Computed values

With PET-OMat-S (machine-learned potential), we obtain for BiMn2Sb [R-3m] (remark: without LO-TO splitting) a highest zone-center phonon frequency of 163 cm-1.

Experiment gives unstrained CuO6V2 (triclinic, P-1) an ordered moment of 0.72 μB (for Cu, 0 K, powder neutron diffraction with NMR extrapolation). Calculations on CuO6V2 [P-1] (+2% uniaxial strain along [001], other dimensions held) with r²SCAN yield a largest spin moment on one atom of 0.667 μB, an energy relative to the unstrained cell of 1.943 meV/atom and a uniaxial stress, positive in tension of 2.507 GPa.

With PET-OMat-S (machine-learned potential), we obtain for GdMnSi [P4/nmm] (-0.5% biaxial strain in the (100) plane) a volume of 18 Å³/atom.

With r2SCAN+rVV10, we obtain for CoMn2Ni [P-6m2] (on the lattice of CoNiPt2) a density of states within about 0.2 eV of the Fermi level of 0.840 states/eV per atom, a spin polarisation near the Fermi level of -61.31 % and a largest spin moment on one atom of 3.846 μB.